Q: What does Quantum ESPRESSO (PBE) give for 10 µm of 3C-C, doped to 2e15 cm⁻³ (remark: an upper limit)?
A: The log10 of the tunnelling current at breakdown is -20 A/cm².

Task: estimate the r2SCAN+rVV10 result for Al$_2$ZnO$_4$ spinel in Fd$\bar{3}$m.
Answer: volume 9.4 Å³ per atom
Measurements on it find a volume of 9.44 Å³/atom (diffraction).

Task: estimate the DFT-r2SCAN result for Zr2CH in P3m1.
Answer: volume 13.2 Å³ per atom

Task: estimate the DFT-r2SCAN result for AlCa$_6$SbO$_2$(110) in P4/mmm.
Answer: surface energy 0.86 J/m²